First-principles data

## O3 Se3 Te1 W1 (space group Cmm2)
DFT-PBE results
remark: doubtful: it includes the strain energy of another functional's geometry
formation enthalpy: -0.53 eV per atom

## As2 Pb1 S4 (space group Pnma)
DFT-PBE results
hole effective mass mh* harmonically averaged over directions: 0.860 m₀

## Hf1 N6 Ti2 Zr3 (space group P-3m1), +3% uniaxial strain along [11-20]
LAK results
DOS within ~0.4 eV of EF: 0.337 states/eV per atom

## Al1 Fe2 La2 Sn1 (space group Pnma)
DFT-PBE results
unit cell dimension a: 7.486 Å
lattice parameter b: 4.189 Å
unit cell dimension c: 16.51 Å

## Hf1 Li8 O6 (space group R-3), -1.2% biaxial strain in the (11-20) plane
PW91 results
theoretical lowest direct bandgap: 5.725 eV

## S1 Se1 Zr1 (space group P3m1)
rev-vdW-DF2 results
remark: without LO-TO splitting
highest phonon wavenumber at q = 0 (without LO–TO splitting): 305 cm-1

## Al1 Ga3 N4 (space group Pm), -2.25% biaxial strain in the (001) plane
PBE+D3(BJ) results
me*: 0.22 m₀

## Mo1 S1 Se1 (space group P3m1)
HSE06@PBE results
theoretical electronic band gap: 0.91 eV
lab value: Mo1 S1 Se1 (P3m1): band gap 1.96 eV (film, 1 layer, 13 K, scanning tunnelling spectroscopy)